Simulation summary

r2SCAN gives chromium gallium carbide (Cr2GaC) (space group P6_3/mmc) a stiffness matrix element C66 of 85.6 GPa.

r2SCANh gives niobium pentabromide (NbBr5) (space group P-1) an a of 6.721 Å, a lattice parameter b of 7.298 Å, a unit cell dimension c of 9.852 Å, an α of 109.22 °, an interaxial angle β of 90.97 ° and a unit-cell parameter γ of 116.08 °.

LDA gives SrGa2O4 (space group P21/c) an ε∞ of 3.45.

LDA predicts that tungsten tetraboride (WB4) (space group P6_3/mmc) has a ΔHf of -0.3 eV per atom.

rev-vdW-DF2 predicts that B33 ZrNi (space group Cmcm) has a longitudinal wave velocity vl of 5.12 km s⁻¹, a shear wave velocity of 2.26 km s⁻¹ and a TD of 293 K. In the lab, it shows a Debye temperature of 270 K (CrB type).

BEEF-vdW, with its ensemble's spread gives neodymium tetraboride (NdB4) (space group P4/mbm) a ΔHf of -0.6 eV per atom. In the lab, it shows a formation enthalpy of -266 kJ/mol, or -0.552 eV per atom (give or take 0.016, at 298 K).

BLYP gives NbSbO4 (space group Pna21) an ε∞ of 5.58.

MS2 gives γ-nickel an a of 3.471 Å. Experiment gives Ni (Fm-3m) a = 3.52 Å (fcc, 298 K).

revPBE gives ZrSnS3 (space group Pnma) (remark: it relaxed far from the starting structure; the highest of several in any direction) a wavenumber of the LO mode at the zone centre of 317 1/cm.

BLYP gives wurtzite-derived Zn2PN3 an average volume per atom of 11 Å3/atom.

PBE0 predicts that rubidium chlorate (RbClO3) (space group R3m) (remark: without LO-TO splitting) has a highest phonon wavenumber at q = 0 (without LO–TO splitting) of 1003 1/cm.

r2SCAN+rVV10 predicts that antifluorite potassium sulphide has a binding energy per atom relative to free atoms of 2.91 eV per atom. Experiment gives K2S (Fm-3m) a cohesive energy of 199.9 kcal/mol (experimental atomization energy per formula unit).

PBE gives FeB-type manganese monoboride a ΔHf of -0.5 eV per atom. In experiments on it, the formation enthalpy is -75.3 kJ/mol (298 K).

LDA gives rock-salt CaO (space group Fm-3m) an a of 4.708 Å. Experiment gives CaO (Fm-3m) a = 4.81 Å (powder, X-ray diffraction).

PBEsol predicts that wurtzite ZnS (space group P63mc) has a ΔHf of -0.8 eV per atom. As measured, ZnS (sphalerite, F-43m) has a formation enthalpy of -205.98 kJ/mol (298.15 K).

BEEF-vdW gives olivine-type lithium nickel phosphate (remark: in its own antiferromagnetic order) a magnetic moment of 0.0 μB/atom.